NaCe(CO3)2 in Pmc21 by r2SCAN => E_f -2.28 eV per atom
potassium chromium trifluoride in P3_121 by PBE => largest local moment 3.08 μ_B, magnetic polarization J 0.62 T, energetic preference for ferromagnetism over the lowest-lying alternative ordering 19 meV per magnetic atom [experiment: KCrF3 (C2/m): ordered moment = 3.34 μB (for Cr, at 10 K, by neutron diffraction, on a polycrystal)]
Rb2Cr3Te4 in Ibam by r2SCAN+rVV10 => largest local moment 3.72 μ_B, magnetic polarization J 0.48 T, abs((N_↑ − N_↓)/(N_↑ + N_↓)) at EF 100 %, energetic preference for ferromagnetism over the lowest-lying alternative ordering 27 meV per magnetic atom
BaCa2MgSi2O8 in P-3 by r2SCAN => bulk modulus 114 GPa
Bi2O3 in Iba2 by r2SCAN+rVV10 => volume 17.0 Å^3/atom [experiment: Bi2O3 (P-421c): volume = 16.91 Å³/atom (diffraction)]
Mg2CoO3 in Immm, gap: HSE06, wavelength: 400, thickness: 500 by an independent-particle absorption spectrum (r2SCAN+U, shifted to HSE06's gap) => calculated absorption onset relative to the band gap 0.24 eV, spread of the absorption onset energy E_onset between polarisations 0.40 eV, abs. coeff. (400 nm) 0.00 per μm, maximum theoretical power conversion efficiency (PCE) of a solar absorber layer 500 nm thick 0.0 %, n(400 nm) 1.90, optical birefringence at 400 nm 0.043
Tl2PtAs2S6 in P-3 by HSE06 => calculated E_gap 1.52 eV
NiPdGe in P4/nmm by PBE => volume 13.9 Å^3/atom
LaNi5Si2P in Cmcm by r2SCAN => total magnetic moment per atom 0.00 μB/atom
Cs2PtI4 in P4/mmm by r2SCAN => density 4.45 g/cm³, energy relative to competing phases 26 meV atom⁻¹, atomisation energy per atom 2.83 eV per atom
pilsenite (Bi4Te3) in R-3m by PBE => E_f -0.18 eV per atom
Os3C4O4Br8 in P1 by r2SCAN+rVV10 (remark: the magnetic order is undecided) => total magnetic moment per atom 0.11 μB/atom
LiFeSe2 in Pna21 by r2SCAN+rVV10 => E_f -0.76 eV per atom
K2CoO3 in P-1 by r2SCAN+U => density 3.01 g/cm³
YMnBr in P-3m1, double counting: following, kelvin: 600 by PBEsol+DMFT at 600 K => DMFT magnetic-ion character of the band-edge states (lesser of the two edge values, 0 if there is no gap or a broad band defines it) 0.0 %
MgV3O6 in R3 by r2SCAN+rVV10 => E_f -2.77 eV per atom